{"formula": "epsilon-InSe", "sg": "P-6m2", "case": "+2% biaxial strain in the (0001) plane, other dimensions held", "xc": "PBE+D3(BJ)", "remark": "doubtful: the gap is so narrow that the bands may be crossed or inverted", "computed bandgap [eV]": 0.03, "measured": "unstrained InSe (P-6m2): band gap 1.31 eV (4 K, near-band-edge photoluminescence peak)"}